Computed values

At the PBE level, L21 MgNi2Sn (compare: unasked) shows an equilibrium volume V_0 (GGA-PBE) of 14.76 Å3/atom and an energy of formation calculated with the PBE functional of -0.267 eV/atom. In experiments on MgNi2Sn (Fm-3m), the volume is 14.17 Å³/atom (diffraction).
At the PBE level, Ba3Ac2Sb2Se3 [R3m] (compare: mixture) shows an equilibrium volume V_0 (GGA-PBE) of 38.07 Å3/atom and an energy of formation calculated with the PBE functional of -1.701 eV/atom.
According to PBE, ordered HgSe0.25S0.75 [Pm] (compare: mixture) has an equilibrium volume V_0 (GGA-PBE) of 29.74 Å3/atom and an energy of formation calculated with the PBE functional of -0.146 eV/atom.
According to PBE, ThTaN3 [R-3c] (compare: elements) has an equilibrium volume V_0 (GGA-PBE) of 13.23 Å3/atom and an energy of formation calculated with the PBE functional of -1.415 eV/atom.
According to PBE, Sc2Hf5O13 [P1] (compare: mixture) has an equilibrium volume V_0 (GGA-PBE) of 11.55 Å3/atom and an energy of formation calculated with the PBE functional of -3.445 eV/atom.
According to PBE, Ra2GdBiO6 [Fm-3m] (compare: elements) has an equilibrium volume V_0 (GGA-PBE) of 17.10 Å3/atom, an energy of formation calculated with the PBE functional of -2.324 eV/atom and a PBE maximum on-site magnetic moment of 6.76 μ_B.
According to PBE, double perovskite tricalcium tungstate (compare: structure) has an equilibrium volume V_0 (GGA-PBE) of 13.16 Å3/atom and an energy of formation calculated with the PBE functional of -2.812 eV/atom. In the lab, Ca3WO6 (P21/c) shows a volume of 12.91 Å³/atom (diffraction) and a formation enthalpy of -2930.5 kJ/mol, or -3.0372 eV/atom (298 K).
According to PBE, Rb2HfZr3O9 [R3m] (compare: mixture) has an equilibrium volume V_0 (GGA-PBE) of 15.75 Å3/atom and an energy of formation calculated with the PBE functional of -3.020 eV/atom.
According to PBE, ordered Ta0.5Nb0.5SCl3 [P-1] (compare: mixture) has an equilibrium volume V_0 (GGA-PBE) of 32.96 Å3/atom and an energy of formation calculated with the PBE functional of -1.234 eV/atom.
At the PBE level, RbBiO3 [P3] (compare: structure) shows an equilibrium volume V_0 (GGA-PBE) of 19.63 Å3/atom and an energy of formation calculated with the PBE functional of -1.114 eV/atom.
At the PBE level, ThTe2 [P-3m1] (compare: structure) shows an equilibrium volume V_0 (GGA-PBE) of 43.91 Å3/atom and an energy of formation calculated with the PBE functional of -1.160 eV/atom.
At the PBE level, LiO3 (lithium ozonide) [Imm2] (compare: mixture) shows an equilibrium volume V_0 (GGA-PBE) of 10.32 Å3/atom, an energy of formation calculated with the PBE functional of -0.629 eV/atom and a PBE maximum on-site magnetic moment of 0.22 μ_B. When it is measured, the volume is 9.78 Å³/atom (diffraction).
According to PBE, LiBPO4F [P21] (compare: mixture) has an equilibrium volume V_0 (GGA-PBE) of 12.06 Å3/atom and an energy of formation calculated with the PBE functional of -2.441 eV/atom.
According to PBE, α-NaOH [Cmcm] (compare: structure) has an equilibrium volume V_0 (GGA-PBE) of 11.37 Å3/atom and an energy of formation calculated with the PBE functional of -1.318 eV/atom. As measured, it has a formation enthalpy of -426.6 kJ/mol (α, 298 K). As measured, NaOH (P21/m) has a volume of 10.98 Å³/atom (diffraction).
According to PBE, Cs2Mn3Te4 [Ibam] (compare: mixture) has an equilibrium volume V_0 (GGA-PBE) of 35.41 Å3/atom, an energy of formation calculated with the PBE functional of -0.589 eV/atom and a PBE maximum on-site magnetic moment of 4.08 μ_B. Experiment gives it a volume of 35.18 Å³/atom (108 K, diffraction).
According to PBE, NaAgTiF6 [P-31c] (compare: mixture) has an equilibrium volume V_0 (GGA-PBE) of 15.35 Å3/atom and an energy of formation calculated with the PBE functional of -2.759 eV/atom.
At the PBE level, CsAc2CuSe4 [Cmcm] (compare: mixture) shows an equilibrium volume V_0 (GGA-PBE) of 33.09 Å3/atom and an energy of formation calculated with the PBE functional of -1.574 eV/atom.
At the PBE level, c-Zr3N4 [I-43d] (compare: structure) shows an equilibrium volume V_0 (GGA-PBE) of 11.14 Å3/atom and an energy of formation calculated with the PBE functional of -1.483 eV/atom. In experiments on it, the volume is 10.94 Å³/atom (diffraction).
According to PBE, MgCoIO6 [P312] (compare: mixture) has an equilibrium volume V_0 (GGA-PBE) of 10.98 Å3/atom and an energy of formation calculated with the PBE functional of -1.042 eV/atom.
At the PBE level, SiPN3 [Cc] (compare: mixture) shows an equilibrium volume V_0 (GGA-PBE) of 11.52 Å3/atom and an energy of formation calculated with the PBE functional of -0.620 eV/atom.
According to PBE, AgHgAsTe3 [Cc] (compare: mixture) has an equilibrium volume V_0 (GGA-PBE) of 32.08 Å3/atom and an energy of formation calculated with the PBE functional of -0.058 eV/atom.
According to PBE, Pb(OH)4 [Fdd2] (compare: mixture) has an equilibrium volume V_0 (GGA-PBE) of 9.16 Å3/atom and an energy of formation calculated with the PBE functional of -0.892 eV/atom.
According to PBE, Mg2Cu2ZnSi [Cmcm] (compare: mixture) has an equilibrium volume V_0 (GGA-PBE) of 15.00 Å3/atom and an energy of formation calculated with the PBE functional of -0.186 eV/atom.
At the PBE level, ScOs2 [Fd-3m] (compare: structure) shows an equilibrium volume V_0 (GGA-PBE) of 16.82 Å3/atom and an energy of formation calculated with the PBE functional of -0.307 eV/atom.
According to PBE, Ca2BiF7 [Imm2] (compare: mixture) has an equilibrium volume V_0 (GGA-PBE) of 13.42 Å3/atom and an energy of formation calculated with the PBE functional of -3.244 eV/atom.
According to PBE, ZrCuSiP [P4/nmm] (compare: mixture) has an equilibrium volume V_0 (GGA-PBE) of 15.33 Å3/atom and an energy of formation calculated with the PBE functional of -0.743 eV/atom.
At the PBE level, Zn(OH)2·2H2O [C2] (compare: mixture) shows an equilibrium volume V_0 (GGA-PBE) of 8.56 Å3/atom and an energy of formation calculated with the PBE functional of -1.070 eV/atom.
According to PBE, MgGaBO4 [I-4] (compare: elements) has an equilibrium volume V_0 (GGA-PBE) of 10.89 Å3/atom and an energy of formation calculated with the PBE functional of -2.315 eV/atom.
According to PBE, BaF2 (barium fluoride) [P4/nmm] (compare: structure) has an equilibrium volume V_0 (GGA-PBE) of 18.81 Å3/atom and an energy of formation calculated with the PBE functional of -3.816 eV/atom. Measurements on BaF2 (Fm-3m) find a volume of 19.86 Å³/atom (diffraction) and a formation enthalpy of -1207.1 kJ/mol, or -4.1703 eV/atom (298 K).
According to PBE, YB12 [Fm-3m] (compare: mixture) has an equilibrium volume V_0 (GGA-PBE) of 8.10 Å3/atom and an energy of formation calculated with the PBE functional of -0.250 eV/atom. Experiment gives YB12 (Fm-3m) a volume of 8.11 Å³/atom (diffraction).
At the PBE level, Tl2Hg3Se4 [C2/c] (compare: mixture) shows an equilibrium volume V_0 (GGA-PBE) of 31.75 Å3/atom and an energy of formation calculated with the PBE functional of -0.276 eV/atom. Experimentally, it has a volume of 27.26 Å³/atom (293 K, diffraction).
According to PBE, Sr2Ac6O11 [R-3m] (compare: mixture) has an equilibrium volume V_0 (GGA-PBE) of 18.62 Å3/atom and an energy of formation calculated with the PBE functional of -3.139 eV/atom.